## ilmenite MgSnO3
DD-r2SCANH with spin-orbit coupling results
calculated band gap: 6.08 eV
observed: MgSnO3 (phase not stated): optical gap = 3.38 eV (film, direct allowed, spray-deposited from 1:1 Mg:Sn solution, annealed at 500 C, Tauc plot)

## Li6PN (R-3m)
r2SCAN+rVV10 results
calculated band gap: 1.56 eV

## Cs2GeI2Br4 (C2/m)
HSEsol results
calculated band gap: 0.74 eV

## Tl2Cu3InTe4 (P42/mcm)
PBEsol results
calculated band gap: 0.00 eV

## Ba2LaBiO6 (C2/m)
r2SCANh results
calculated band gap: 3.51 eV
observed: optical gap = 1.77 eV (monoclinic double perovskite, powder, diffuse reflectance)

## Hg2TeI2 (P21)
HSE06 results
calculated band gap: 2.28 eV

## GaSn2Cl5 (I4/mcm)
HSE06 results
calculated band gap: 3.70 eV

## BaHfN2 (P4/nmm)
DD-r2SCANH with spin-orbit coupling results
calculated band gap: 2.57 eV
observed: band gap = 2.17 eV (polycrystal, optical absorption edge)